Calculated properties

Task: estimate the DFT-r2SCAN result for Sr2RuPbO6 (space group I4/m) (remark: doubtful: it includes the strain energy of another functional's geometry).
Answer: heat of formation -2.00 eV atom⁻¹

Q: What does HSE06@PBE give for anatase-type zirconium oxide?
A: The calculated E_gap is 5.83 eV.
Measurements on ZrO2 (P21/c) find a band gap of 5.5 eV.